DFT results

In experiments on Sb2Se3 (Pnma), the electron affinity is 4.15 eV.
Q: What does DFT-LDA give for an isolated sheet of Sb$_2$Se$_3$ [#62] (2 layers thick)?
A: The electron affinity is 4.49 eV.

Q: What does WC give for vacancy-ordered double perovskite TiRb$_2$Cl$_6$?
A: The calculated widest band gap in the vicinity of the Fermi level is 2.140 eV and the calculated energy gap between occupied and unoccupied states is 2.140 eV.

Q: What does PBE+D3(BJ) give for the GaIn$_2$N$_2$As (11$\bar{2}$0) surface [#156] (slab thickness = 3.6 Å) (remark: doubtful: it includes the strain energy of another functional's geometry)?
A: The specific surface energy is 0.66 J m-2.

Task: estimate the DFT (PBE) result for a neutral silicon antisite on the platinum site (Si$_{Pt}$) in PdPtSi [#119] (in-plane strain: +3% biaxial, plane: (001), cell size: 24 atoms, μ$_i$ = μ$_i$(pure element)) (remark: doubtful: it includes the strain energy of another functional's geometry).
Answer: defect formation energy 2.15 eV

Experiment gives Nb2MgO6 (Pbcn) an optical gap of 4.2 eV (single crystal, 15 K, optical absorption edge).
Q: What does DFT (PBEsol) give for Nb$_2$MgO$_6$ [#113]?
A: The calculated energy gap is 2.36 eV.

Task: estimate the DFT (PBEsol) result for the MoWTaSi$_6$ (100) surface [#42] (slab thickness = 6.8 Å).
Answer: density of states within about 0.2 eV of the Fermi energy 0.808 states/eV per atom

Task: estimate the DFT (PBE) result for an iron substitutional on nickel (Fe$_{Ni}$) in NiO [#139] (biaxial ε$_∥$ = +2.4% on (001), 25% Fe) (remark: not the ground state).
Answer: unit-cell edge length a 3.045 Å, mean dopant–neighbour distance over the 6 closest atoms 2.128 Å and change in average atomic volume 1.629 %

Task: estimate the PET-OMAD-S+D3(BJ) (machine-learned potential) result for the (10-10) surface of wurtzite GaN [P63mc] (5.5 Å film).
Answer: specific surface energy 2.01 J m-2

Task: estimate the DFT (PBEsol) result for a neutral hydrogen interstitial defect (H$_{i}$) in face-centered cubic Pt (vs. pure elements, 27 atoms/cell).
Answer: defect formation energy 0.48 eV

Task: estimate the MACE-MPA-0 (machine-learned potential) result for a neutral lead-site vacancy (V$_{Pb}$) in PbMgLi$_2$ [#225] (vs. pure elements, 32 atoms/cell).
Answer: defect formation energy 1.62 eV

Task: estimate the GFN1-xTB (tight binding) result for a neutral tungsten antisite on the niobium site (W$_{Nb}$) (site 1 of 2) in W$_2$Nb$_2$SSe$_7$ [#156] (supercell of 48 atoms).
Answer: density of states within about 0.4 eV of the Fermi energy 0.524 states/eV per atom

Q: What does DFT (PBEsol) give for the MoNbN$_2$ (11$\bar{2}$0) surface [#187] (slab thickness = 7.3 Å)?
A: The vacuum work function is 4.13 eV.

Task: estimate the PBE+D3(BJ) result for an isolated sheet of TiAsCl [#156] (3 layers thick) (remark: doubtful).
Answer: IP 4.86 eV

Task: estimate the MACE-MPA-0 (machine-learned potential) result for the (11-20) surface of PbSnSe2 [R-3m] (8.5 Å film).
Answer: specific surface energy 0.18 J m-2

Task: estimate the PET-MAD-S 1.6 (machine-learned potential) result for SnSi$_3$C$_4$ [#8].
Answer: volume per atom 11.9 Å^3/atom

Q: What does PBE+D4 give for the (100) surface of BiCuSeO [P4/nmm] (5.8 Å film)?
A: The vacuum work function is 3.85 eV.

Q: What does DFT (PBEsol) give for TiZrHfSiO$_8$ [#119]?
A: The electron effective mass m* is 1.57 mₑ.

Experimentally, Pd (fcc, Fm-3m) has a mean surface energy of 2.1 J/m².
Q: What does MEAM (force field) give for the hcp Pd (10$\bar{1}$0) surface [#194] (slab thickness = 7.1 Å)?
A: The specific surface energy is 1.32 J m-2.

Q: What does DFT (PBE) give for a nitrogen substitutional on oxygen (N$_{O}$) (site 2 of 3) in Ta$_2$O$_5$ [#65] (2% N-doped)?
A: The unit-cell edge length a is 3.873 Å, the lattice constant b is 13.14 Å, the c-axis lattice parameter is 3.888 Å, the mean dopant–neighbour distance over the 3 closest atoms is 2.088 Å and the change in average atomic volume is 0.236 %.

Task: estimate the DFT (PBEsol) result for the CdMgSe$_2$ (11$\bar{2}$0) surface [#156] (slab thickness = 4.3 Å).
Answer: IP 6.22 eV

Task: estimate the r2SCAN meta-GGA result for a neutral bismuth-site vacancy (V$_{Bi}$) in Bi$_2$K [#227] (supercell of 24 atoms).
Answer: mean outward displacement of first-shell atoms from the defect site 0.011 Å and maximum host-atom displacement 0.055 Å

Q: What does MACE-MPA-0 (machine-learned potential) give for GaInCd$_2$Sc$_2$C$_4$ [#121] (remark: doubtful: the cell and its end members may not have kept one structure)?
A: The alloy formation enthalpy from the P$\bar{4}$m2 parent compounds ScCdInC$_2$ and ScCdGaC$_2$ is -3.545 meV atom⁻¹.

Task: estimate the DFT (PBEsol) result for K substituting for Rb in Rb [Im-3m] (1 in 32).
Answer: density of states within about 0.4 eV of the Fermi energy 0.900 states/eV per atom

Task: estimate the DFT (PBE) result for a neutral H vacancy (site 1 of 2) in LiH2N [C2] (32-atom cell) (remark: doubtful).
Answer: maximum atom-resolved spin moment 0.559 μ_B

Q: What does DFT (PBE) give for the (100) surface of TaReSi4 [C2/m] (7.9 Å film)?
A: The average nearest-neighbour interatomic distance is 2.536 Å, the slab thickness between the outermost nuclei is 6.764 Å and the smallest interatomic separation is 2.487 Å.

Task: estimate the r2SCAN meta-GGA result for a zirconium substitutional on hafnium (Zr$_{Hf}$) in Hf$_2$Ta$_2$CN$_3$ [#187] (1/8 substitution).
Answer: density of states within about 0.4 eV of the Fermi energy 0.297 states/eV per atom

Task: estimate the r2SCAN+D4 result for the InF$_3$ (11$\bar{2}$0) surface [#167] (slab thickness = 13.5 Å).
Answer: electron affinity 6.42 eV

Task: estimate the r2SCAN+D4 result for Zn6S5Se [Cm].
Answer: calculated widest band gap in the vicinity of the Fermi level 2.245 eV and calculated energy gap between occupied and unoccupied states 2.245 eV

Task: estimate the DFT (PBEsol) result for the Ag$_3$Ca$_3$P$_2$As (10$\bar{1}$0) surface [#189] (slab thickness = 18.1 Å).
Answer: average nearest-neighbour interatomic distance 2.702 Å, slab thickness between the outermost nuclei 17.05 Å and smallest interatomic separation 2.510 Å

Q: What does DFT (PBE) give for the (001) surface of Mn2CoO3 [Immm] (13.4 Å film) (remark: doubtful: it includes the strain energy of another functional's geometry)?
A: The specific surface energy is 1.45 J m-2.

Task: estimate the DFT (PBEsol) result for the neutral silicon self-interstitial (Si$_{i}$) in Ag$_2$SrSi$_2$ [#139] (supercell of 25 atoms).
Answer: density of states within about 0.4 eV of the Fermi energy 0.255 states/eV per atom

Experimentally, MgO (Fm-3m) has a band gap of 7.83 eV.
Q: What does r2SCAN meta-GGA give for MgO [Fm-3m]?
A: The calculated energy gap is 5.73 eV.